Calculated properties

As2 C2 F12 N2 Te4 in #14, external pressure of 0.5 GPa by HSE06+D3 -> lattice parameter along the a axis 6.650 Å, b 10.38 Å, c-axis length 12.96 Å, density 3.833 g/cm³, average nearest-neighbor distance ⟨d_NN⟩ 1.799 Å, shortest N nearest-neighbour distance 1.153 Å
C13H6F3I2N in #19, external pressure of 6 GPa by HSE06+D3 -> lattice parameter along the a axis 3.681 Å, b 13.27 Å, c-axis length 22.10 Å, density 2.998 g/cm³, average nearest-neighbor distance ⟨d_NN⟩ 1.278 Å, shortest I nearest-neighbour distance 2.044 Å; vs experiment: C13H6F3I2N (P212121): a = 4.229, b = 14.112, c = 23.312 Å (120 K, diffraction, on the paper's own axes)
CaCrRh2 intermetallic in #123, external pressure of 6 GPa by GGA-PBEsol -> lattice parameter along the a axis 2.912 Å, c-axis length 7.161 Å, density 8.144 g/cm³, average nearest-neighbor distance ⟨d_NN⟩ 2.617 Å, shortest Cr nearest-neighbour distance 2.518 Å, maximum first-shell Cr–neighbour separation r_max 2.518 Å
La2Pd2Au3 intermetallic in #12, (010)-plane biaxial strain: +1.5% by r²SCAN -> lattice parameter along the a axis 10.23 Å, b 4.314 Å, c-axis length 7.388 Å, density 11.71 g/cm³, average nearest-neighbor distance ⟨d_NN⟩ 2.877 Å, shortest Au nearest-neighbour distance 2.796 Å
KPrS2 in R-3m, -0.8% biaxial strain in the (0001) plane by GGA-PBEsol -> lattice parameter along the a axis 4.090 Å, c-axis length 21.90 Å, density 3.833 g/cm³, (0001) out-of-plane strain 0.645 %; vs experiment: unstrained KPrS2 (α-NaFeO2 type, R-3m): a = 4.185, c = 21.75 Å (X-ray diffraction)
lead cadmium tin sulfide (Pb3Cd2Sn3S8) in #8 by GGA-PBEsol -> lattice parameter along the a axis 26.42 Å, b 4.054 Å, c-axis length 7.026 Å, density 6.465 g/cm³, average nearest-neighbor distance ⟨d_NN⟩ 2.823 Å, cell angle beta (conventional cell) 95.12 deg
platinum nickel germanide (Pt3Ni4Ge4) in #156 by r²SCAN -> lattice parameter along the a axis 3.956 Å, c-axis length 11.50 Å, density 11.83 g/cm³, average nearest-neighbor distance ⟨d_NN⟩ 2.405 Å
cadmium zinc oxide (CdZn4O5) in #139, (001)-plane biaxial strain: +2% by HSE06 -> lattice parameter along the a axis 3.187 Å, c-axis length 21.31 Å, density 6.965 g/cm³, average nearest-neighbor distance ⟨d_NN⟩ 2.076 Å, shortest Zn nearest-neighbour distance 2.025 Å, maximum first-shell Zn–neighbour separation r_max 2.258 Å
Hg1 Se1 Te1 Zn1 in #115 by r²SCAN -> lattice parameter along the a axis 4.332 Å, c-axis length 12.30 Å, density 6.799 g/cm³, average nearest-neighbor distance ⟨d_NN⟩ 2.601 Å
B2 Ge2 H12 N2 in #14, external pressure of 3 GPa by r²SCAN+rVV10 -> lattice parameter along the a axis 4.219 Å, b 7.023 Å, c-axis length 10.67 Å, density 2.372 g/cm³, average nearest-neighbor distance ⟨d_NN⟩ 1.252 Å, shortest B nearest-neighbour distance 1.210 Å
Ca3 Ga3 O14 Sb1 Si2 in #150, (0001)-plane biaxial strain: +1.5% by HSE06 -> lattice parameter along the a axis 8.252 Å, c-axis length 4.944 Å, density 4.165 g/cm³, average nearest-neighbor distance ⟨d_NN⟩ 1.824 Å, shortest Ga nearest-neighbour distance 1.834 Å, maximum first-shell Ga–neighbour separation r_max 1.864 Å
Ag9Pd intermetallic in #83 by r²SCAN (remark: doubtful: the k-mesh, or the interpolation on it, may be too coarse) -> lattice parameter along the a axis 6.431 Å, c-axis length 4.116 Å
V3IrRh intermetallic in #65 by r²SCAN -> lattice parameter along the a axis 4.155 Å, b 15.75 Å, c-axis length 4.156 Å, density 10.94 g/cm³, average nearest-neighbor distance ⟨d_NN⟩ 2.530 Å
Ge1 Si5 Sn6 in #156 by r²SCAN -> lattice parameter along the a axis 4.235 Å, c-axis length 21.14 Å, density 4.680 g/cm³, average nearest-neighbor distance ⟨d_NN⟩ 2.541 Å
UOs2 in Fd-3m by GGA-PBEsol -> lattice parameter along the a axis 7.439 Å, density 19.96 g/cm³, average nearest-neighbor distance ⟨d_NN⟩ 2.782 Å; vs experiment: a = 7.512 Å (MgCu2 type), density = 19.42 g/cm³ (MgCu2 type (C15), 297 K, X-ray powder diffraction)
ferric phosphate in #88, external pressure of 6 GPa by r²SCAN -> lattice parameter along the a axis 4.453 Å, c-axis length 10.79 Å, density 4.683 g/cm³, average nearest-neighbor distance ⟨d_NN⟩ 1.626 Å; vs experiment: FePO4 (α, trigonal, P3121) at ambient pressure: density = 3.05 g/cm³ (298 K, average of several determinations, X-ray crystal structure)
V6Rh7Al16 intermetallic in #139 by GGA-PBE -> lattice parameter along the a axis 8.467 Å, c-axis length 12.11 Å
Zr2MnAg intermetallic in #123, external pressure of 7.5 GPa by GGA-PBEsol -> lattice parameter along the a axis 4.534 Å, c-axis length 3.248 Å, density 8.585 g/cm³, average nearest-neighbor distance ⟨d_NN⟩ 2.789 Å, mean Ag-site bond distance (CN = 8) 2.789 Å
Hf5AlRh4 intermetallic in #123, external pressure of 6 GPa by r²SCAN -> lattice parameter along the a axis 3.314 Å, c-axis length 15.31 Å, density 13.15 g/cm³, average nearest-neighbor distance ⟨d_NN⟩ 2.786 Å, shortest Al nearest-neighbour distance 2.839 Å, maximum first-shell Al–neighbour separation r_max 3.314 Å
molybdenum tungsten oxide (MoWO6) in #99 by r²SCAN -> lattice parameter along the a axis 5.296 Å, c-axis length 4.013 Å, density 5.545 g/cm³, average nearest-neighbor distance ⟨d_NN⟩ 1.811 Å, shortest Mo nearest-neighbour distance 1.707 Å, maximum first-shell Mo–neighbour separation r_max 1.893 Å
Hf4MgC2As in P-6m2, +0.8% uniaxial strain along [0001] by r²SCAN -> lattice parameter along the a axis 3.339 Å, c-axis length 14.17 Å, density 10.16 g/cm³, average nearest-neighbor distance ⟨d_NN⟩ 2.469 Å, shortest Mg nearest-neighbour distance 3.307 Å, maximum first-shell Mg–neighbour separation r_max 3.339 Å
vanadium indium aluminum carbide (V4InAlC2) in #187, external pressure of 3 GPa by r²SCAN -> lattice parameter along the a axis 2.934 Å, c-axis length 13.26 Å, density 6.209 g/cm³, average nearest-neighbor distance ⟨d_NN⟩ 2.208 Å, shortest C nearest-neighbour distance 2.008 Å, maximum first-shell C–neighbour separation r_max 2.021 Å
As2 Ga3 In2 Sb3 in #160 by r²SCAN -> lattice parameter along the a axis 4.331 Å, c-axis length 53.20 Å, density 5.498 g/cm³, average nearest-neighbor distance ⟨d_NN⟩ 2.611 Å, shortest In nearest-neighbour distance 2.651 Å, maximum first-shell In–neighbour separation r_max 2.819 Å
Zr5TaSi4 in P4/m by r²SCAN -> lattice parameter along the a axis 6.976 Å, c-axis length 3.735 Å, density 6.848 g/cm³, average nearest-neighbor distance ⟨d_NN⟩ 2.619 Å
chromium hexafluoride in #148 by r²SCAN+rVV10 (remark: doubtful: two programs disagree under rev-vdW-DF2) -> lattice parameter along the a axis 4.692 Å, c-axis length 12.88 Å
Ga2O3 in Pnma, +2.25% uniaxial strain along [100] by r²SCAN+D3(BJ) -> lattice parameter along the a axis 5.689 Å, b 2.904 Å, c-axis length 13.82 Å, density 5.453 g/cm³, average nearest-neighbor distance ⟨d_NN⟩ 1.875 Å, shortest Ga nearest-neighbour distance 1.851 Å; vs experiment: unstrained Ga2O3 (α, R-3c): density = 6.44 g/cm³ (X-ray density)
Ni2In-type MnNiSi, external pressure of 1.5 GPa by GGA-PBEsol -> lattice parameter along the a axis 3.898 Å, c-axis length 5.028 Å, density 7.112 g/cm³, average nearest-neighbor distance ⟨d_NN⟩ 2.339 Å, shortest Ni nearest-neighbour distance 2.251 Å, maximum first-shell Ni–neighbour separation r_max 2.578 Å; vs experiment: MnNiSi (hexagonal Ni2In type, P63/mmc) at ambient pressure: a = 4.04, c = 5.38 Å (1273 K)
C10H8BCl2N2 in #2, external pressure of 4 GPa by HSE06+D3 -> lattice parameter along the a axis 6.400 Å, b 8.273 Å, c-axis length 8.792 Å, density 1.853 g/cm³, average nearest-neighbor distance ⟨d_NN⟩ 1.213 Å, shortest N nearest-neighbour distance 1.342 Å; vs experiment: C10H8BCl2N2 (P-1): a = 6.899, b = 8.749, c = 9.278 Å (100 K, X-ray diffraction, on the paper's own axes)
cobalt magnesium germanide (Co4Mg3Ge) in #123, external pressure of 10 GPa by GGA-PBEsol -> lattice parameter along the a axis 2.854 Å, c-axis length 11.72 Å, density 6.630 g/cm³, average nearest-neighbor distance ⟨d_NN⟩ 2.463 Å, mean distance between the Mg site and its first-shell neighbors 2.647 Å
magnesium cadmium mercury selenide (Mg3Cd2HgSe6) in #156, external pressure of 8 GPa by HSE06 -> lattice parameter along the a axis 4.123 Å, c-axis length 19.98 Å, density 5.487 g/cm³, average nearest-neighbor distance ⟨d_NN⟩ 2.502 Å, shortest Cd nearest-neighbour distance 2.549 Å, maximum first-shell Cd–neighbour separation r_max 2.563 Å
VZnGa in P63/mmc, at 6 GPa by GGA-PBEsol -> lattice parameter along the a axis 4.136 Å, c-axis length 5.380 Å, density 7.753 g/cm³, average nearest-neighbor distance ⟨d_NN⟩ 2.489 Å, shortest Zn nearest-neighbour distance 2.388 Å, maximum first-shell Zn–neighbour separation r_max 2.741 Å
cubic potassium hexabromotellurate in #225 by HSE06 -> lattice parameter along the a axis 10.87 Å, density 3.542 g/cm³, average nearest-neighbor distance ⟨d_NN⟩ 2.951 Å, shortest Br nearest-neighbour distance 2.696 Å, maximum first-shell Br–neighbour separation r_max 2.696 Å; vs experiment: a = 10.746 Å (diffraction)